DFT results

Mg2Pd3As in No. 12 by DFT (r2SCAN) -> volume per atom 15.6 Å^3/atom
Sn3Ge4C3 in Cm by DFT (r2SCAN) -> formation energy 0.56 eV per atom
ZrNbCSn in P-3m1 by PET-MAD-S 1.6 (machine-learned potential) (remark: without LO-TO splitting) -> ω_max(Γ) 555 cm⁻¹
YSn3As4 in Pm-3m by hybrid DFT (HSE06) -> calculated Eg 0.00 eV
BaCaW2O8 in I-4 by DFT (r2SCAN) -> static relative permittivity 10.8
HfZr4TiSn2 in No. 12 by DFT (LDA) -> density of states within about 0.4 eV of the Fermi energy 1.283 states/eV per atom
SrAg2Al3 in P6/mmm, on the lattice of SrPd2Al3 by HISS -> density of states within about 0.2 eV of the Fermi energy 0.242 states/eV per atom
Li4TiSnN4 in No. 12 by HSEsol -> calculated Eg 2.41 eV
AlAsO4 in No. 65 by DFT (PBEsol) -> compression modulus 225 GPa; vs measured: AlAsO4 (trigonal, P3121): bulk modulus 36 GPa
L10 MnPd in P4/mmm, +1% biaxial strain in the (001) plane, other dimensions held by DFT (LDA) -> density of states within about 0.4 eV of the Fermi energy 0.505 states/eV per atom, maximum atom-resolved spin moment 3.640 Bohr magnetons; vs measured: unstrained MnPd (CuAuI type, P4/mmm): ordered moment 4.4 μB (for Mn, 298 K, neutron diffraction)
AgGaSn2 in No. 123 by hybrid DFT (HSE06) -> volume per atom 22.6 Å^3/atom
AlN in R3m, +1.6% uniaxial strain along [0001], other dimensions held by MEAM (force field) -> strain energy 2.999 meV per atom, stress along the uniaxial loading direction (positive for tension) 5.698 GPa
CaPtP in No. 194 by HSE03 -> calculated Eg 0.00 eV
ZnS in No. 156, -1% biaxial strain parallel to (10-10) by hybrid DFT (HSE06) -> volume per atom 19.7 Å^3/atom; vs measured: unstrained ZnS (8-layer polytype, P63mc): volume 19.71 Å³/atom (diffraction)
RbCu4S3 in No. 123 by PET-OMAD-S (machine-learned potential) -> modulus of rigidity (Hill average) 18.64 GPa, Young's modulus (Voigt–Reuss–Hill average) 49.58 GPa, stiffness matrix element C11 87.14 GPa, stiffness matrix element C12 26.50 GPa, stiffness matrix element C13 38.42 GPa, stiffness matrix element C33 59.53 GPa
MgRh2Al in No. 225 by DFT (LDA) -> volume per atom 13.4 Å^3/atom